Simulation summary

compound & space group & case & measured & theory & remark & result \\
\hline
YNbO4 & Cmc21 & - & - & TM & - & E_f -3.17 eV/atom \\
platinum telluride (PtTe) & P4₂/mmc & - & - & r2SCAN meta-GGA & - & density of states N(E) averaged over approximately EF ± 0.2 eV 0.092 states/eV per atom \\
SrPbSe2 & R-3m & on the lattice of BaPbSe2 & - & HSE06 hybrid DFT & - & computed lowest direct band-gap energy E_dir 2.139 eV \\
Ti₂Pt₂GeSn & R3m & - & - & r2SCAN meta-GGA & - & computed lowest direct band-gap energy E_dir 1.342 eV \\
intermetallic Ni₂AuGa & P4/mmm & - & - & HSE12s & - & computed band gap 0.00 eV \\
Sn₂Ge₂SSe₃ & R3m & +1.5% uniaxial strain along [11-20] & - & r2SCAN meta-GGA & - & a-axis length 4.021 Å; lattice parameter c 43.05 Å; ρ_calc 5.335 g/cm³; nearest-neighbor distance averaged over all atoms 2.692 Å; distance from tin to the closest atom in its first coordination shell 2.689 Å; maximum first-shell bond length around tin 3.329 Å \\
HgCdC₄N₄S₄ & I4̄ & -3% uniaxial strain along [100] & unstrained HgCdC4N4S4 (I-4): band gap 3.27 eV & SCAN0 & - & computed lowest direct band-gap energy E_dir 4.635 eV \\
zircon-type LuPO4 & I41/amd & - & C44 84.6 GPa (Brillouin scattering), Poisson's ratio 0.31 (Hill average of elastic constants measured by Brillouin scattering), longitudinal speed of sound 6.4 km/s (as a Hill average, from the elastic constants), transverse speed of sound 3.35 km/s (as a Hill average, from the elastic constants), Debye temperature 495.1 K (single crystal, from elastic constants) & DFT (PBEsol) & - & elastic constant C44 81.56 GPa; Poisson's ratio (Hill) 0.301; longitudinal sound speed in the polycrystalline material 6.231 km/s; transverse acoustic velocity vT in polycrystalline form 3.326 km/s; elastic-constant Debye temperature TD 490.7 K \\
ScAlO3 & Pmc21 & - & - & r2SCAN meta-GGA & - & me* 1.54 m_e \\
intermetallic Sr₆Ag₃Al₂Sn & C2 & - & - & r2SCAN+D3(BJ)-ATM & - & density of states N(E) averaged over approximately EF ± 0.4 eV 0.718 states/eV per atom; ΔE_mix vs. Amm2 Sr₂AgAl and Amm2 Sr₂AgSn -0.363 meV atom⁻¹ \\
Bi2Sb2STe5 & R3m & - & - & r2SCAN+rVV10 & - & me* 0.24 m_e \\
beryllium zinc cadmium sulfide (Be₂ZnCdS₄) & Pc & on the lattice of Be2ZnCdSe4 & - & DFT (PBEsol) & without LO-TO splitting & highest phonon wavenumber at q = 0 (without LO–TO splitting) 468 cm-1 \\
intermetallic PdSn₂ & Fm3̄m & - & PdSn2 (I41/acd): volume 21.37 Å³/atom (diffraction) & HSE06 hybrid DFT & - & atomic volume 22.5 Å3/atom \\
zinc iridium selenide (ZnIr₂Se₄) & Fd3̄m & - & - & PET-OMAD-S (machine-learned potential) & - & lowest q = 0 optical phonon frequency ν_opt (minus sign if imaginary) 82.58 cm-1; orientation-averaged phonon thermal conductivity at 300 K 17.70 W m-1 K-1; orientation-averaged phonon thermal conductivity at 300 K for isotopically pure material 18.02 W m-1 K-1 \\
LiHg₂BSe₄ & I4̄ & +3% biaxial strain in the (001) plane & - & PBE0 & - & computed band gap 1.97 eV \\
indium gallium aluminum phosphide (In₃Ga₂AlP₆) & P4̄m2 & - & - & PET-OMat-S (machine-learned potential) & - & arithmetic mean of the Voigt and Reuss shear moduli 37.44 GPa; Hill-averaged Young's modulus 94.98 GPa; elastic constant C11 125.5 GPa; elastic constant C12 28.61 GPa; elastic constant C13 50.98 GPa; elastic constant C33 103.2 GPa \\